cubic AuPdTi2 (Fm-3m, #225), on the lattice of Sc2PdAu | LDA (VWN) | total magnetic moment per atom: 0.1 μB per atom
orthorhombic Sn3FeRe2 (Cmmm, #65), on the lattice of Mn2FeSn3 | PBEsol | density of electronic states g(E) within roughly 0.2 eV on either side of the Fermi level: 0.643 states/eV per atom | spin polarisation near the Fermi level: -28.96 % | max. atomic spin moment m_s: 1.927 μ_B
AgAlSe2 (P-4m2), -1.5% biaxial strain in the (001) plane | HSE06 | calculated E_g^dir: 1.903 eV; vs measured: unstrained AgAlSe2 (I-42d): band gap 2.55 eV
tetragonal AgCsBr2 (P4/nmm, #129) | PBEsol | formation enthalpy: -1.2 eV atom⁻¹